First-principles data

According to GFN1-xTB (tight binding), CuPt-ordered Ga2PAs (#160) (uniaxial strain ∥ [11-20]: -1%) has a V/N of 23.1 Å³/atom.

At the PET-OMat-S (machine-learned potential) level, siderite (iron carbonate) (uniaxial strain ∥ [1-100]: -1.5%) shows a V/N of 10.1 Å³/atom. In experiments on unstrained FeCO3 (R-3c), the volume is 9.76 Å³/atom (diffraction).